First-principles data

We ran PBE+D3(BJ) on ZrHfSe2Te2 (space group C2/m) and found that its formation energy from the elements is -1.09 eV per atom.
We ran LDA on a 2D form of WSSe (space group P-3m1) (1 layer) (remark: doubtful) and found that its E_vac − E_CBM is 4.20 eV.
When the (001) surface plane of rock-salt magnesium sulfide (space group Fm-3m) (7.8 Å film) is calculated with LDA (VWN), the calculated bandgap is 2.54 eV.
When the (110) surface plane of inverse Heusler AlCoMn2 (space group F-43m) (4.0 Å film) is calculated with PBEsol, the calculated bandgap is 0.00 eV.
We ran LDA on Sn4SeSO6 (space group R3m) (remark: doubtful: it includes the strain energy of another functional's geometry) and found that its excess enthalpy over a mechanical mixture of R-3m Sn2SO3 and R-3m Sn2SeO3 is 1.033 meV/atom.
We ran PBEsol on a neutral Sc monovacancy (V_Sc) (site 2 of 3) in In2Sc5N7 (space group C2/m) (42-atom cell, from the pure elements) (remark: doubtful: it includes the strain energy of another functional's geometry) and found that its defect formation energy is 9.24 eV.
When the (11-20) surface plane of SrKCO3F (space group P-6m2) (13.1 Å film) is calculated with PBEsol, the calculated bandgap is 3.74 eV. Experiment gives bulk SrKCO3F (P-6m2) an optical gap of 6.36 eV (single crystal, UV transmission cut-off wavelength).
We ran r2SCAN on the (001) surface of MgHfTiO5 (space group C2/m) (10.1 Å film) and found that its E_vac − E_CBM is 3.72 eV.